Volume, by material and method

### Gd3(BO3)S3 (P-1)
| source | value | notes |
|---|---|---|
| r2SCAN | 16.94 Å³/atom | calculated |
| PBE | 17.16 Å³/atom | calculated |
| expt. | 16.86 Å³/atom | 293 K, diffraction |

### C4H3NO3 (P21/c)
| source | value | notes |
|---|---|---|
| r2SCAN+rVV10 | 9.46 Å³/atom | calculated |
| expt. | 9.94 Å³/atom | 150 K, diffraction |

### Ca4Si3O9(OH)2 (Ama2)
| source | value | notes |
|---|---|---|
| r2SCAN | 12.08 Å³/atom | calculated |
| expt. | 12.09 Å³/atom | 296 K, diffraction |

### alpha-LaSc3(BO3)4
| source | value | notes |
|---|---|---|
| r2SCAN | 11.12 Å³/atom | calculated |
| expt. | 11.04 Å³/atom | diffraction |